When tetragonal zirconia (space group P42/nmc, No. 137) (+1% (100) biaxial strain) is calculated with PBEsol, the volume is 11.2 Å³ per atom. Experimentally, unstrained ZrO2 (P42/nmc) has a volume of 11.16 Å³/atom (diffraction).

We ran vdW-DF2 on Co2Ni2AsP (space group Imma) and found that its volume is 13.1 Å³ per atom.